DFT results

According to MACE-MPA-0 (machine-learned potential), O2 Pb1 Zn1 (P4/nmm, No. 129) (remark: doubtful: it includes the strain energy of another functional's geometry) has an enthalpy of formation of -1.20 eV atom⁻¹.

According to MACE-MPA-0 (machine-learned potential), Nb1 Se5 Ta1 (Cm, No. 8) has an enthalpy of formation of -0.46 eV atom⁻¹.

At the PBE+U level, Co2 F8 K3 Na1 (P-3m1, No. 164) shows an enthalpy of formation of -2.69 eV atom⁻¹.

At the PBEsol level, Br1 Cl2 Cs1 Sn1 (P4/mmm, No. 123) (remark: doubtful: it includes the strain energy of another functional's geometry) shows an enthalpy of formation of -1.43 eV atom⁻¹.

At the PBEsol level, cubic SnTe shows an enthalpy of formation of -0.29 eV atom⁻¹. In experiments on it, the formation enthalpy is -59.4 kJ/mol.

At the vdW-DF-cx level, Ca2 Nb1 O6 Sc1 (P4/mmm, No. 123) (remark: doubtful: it includes the strain energy of another functional's geometry) shows an enthalpy of formation of -3.28 eV atom⁻¹.

At the PBE+U level, Ba5 Ni2 O15 V3 (P-3m1, No. 164) shows an enthalpy of formation of -2.58 eV atom⁻¹.

At the MACE-MPA-0 (machine-learned potential) level, As1 In3 N1 P1 (P3m1, No. 156) shows an enthalpy of formation of 0.01 eV atom⁻¹.

According to LDA, S8 Ti2 V1 W1 (Cmm2, No. 35) has an enthalpy of formation of -1.25 eV atom⁻¹.

At the WC level, tetragonal YOF (P4/nmm, No. 129) (remark: doubtful: it includes the strain energy of another functional's geometry) shows an enthalpy of formation of -3.95 eV atom⁻¹. As measured, YOF (R-3m) has a formation enthalpy of -1235 kJ/mol (powder, 298 K, oxide melt drop solution calorimetry).

At the PET-MAD-S 1.6 (machine-learned potential) level, YAl2N3 (P-3m1) shows an enthalpy of formation of -1.42 eV atom⁻¹.

At the PBEsol level, CrPtTe4 (P-3m1) shows an enthalpy of formation of -0.29 eV atom⁻¹.

At the WC level, TaWB4 (P-6m2) (remark: doubtful: it includes the strain energy of another functional's geometry) shows an enthalpy of formation of -0.53 eV atom⁻¹.

According to PET-OMAD-S (machine-learned potential), D019 Ti3Ga has an enthalpy of formation of -0.35 eV atom⁻¹.

At the PBE level, Cl1 In1 O1 (Fddd, No. 70) shows an enthalpy of formation of -1.08 eV atom⁻¹.

At the PBE+D3 level, CdHgI4 (P-4m2) shows an enthalpy of formation of -0.69 eV atom⁻¹.

According to RPBE, Pt3Au2CuSn6 (P-3m1) (remark: doubtful: it includes the strain energy of another functional's geometry) has an enthalpy of formation of -0.32 eV atom⁻¹.

According to revTPSS, Ti3Mn3Sn2 (P-6m2) (remark: doubtful: it includes the strain energy of another functional's geometry) has an enthalpy of formation of -0.15 eV atom⁻¹.

At the r2SCAN level, perovskite KMgF3 (Pm-3m, No. 221) shows an enthalpy of formation of -3.61 eV atom⁻¹.

According to PBE+U, LaMn2NbO6 (Pc) has an enthalpy of formation of -2.86 eV atom⁻¹.

According to r2SCAN, Na3 S4 Ta1 (P-43m, No. 215) has an enthalpy of formation of -1.31 eV atom⁻¹.

At the PBE level, Co3 Fe2 Ni3 (Fmmm, No. 69) (remark: doubtful: it includes the strain energy of another functional's geometry) shows an enthalpy of formation of -0.04 eV atom⁻¹.

At the PBE level, MnGe3SSe3 (R3m) shows an enthalpy of formation of -0.24 eV atom⁻¹.

At the RPBE level, Co1 Cu1 Ir4 O8 (F-43m, No. 216) (remark: doubtful: it includes the strain energy of another functional's geometry) shows an enthalpy of formation of -0.30 eV atom⁻¹.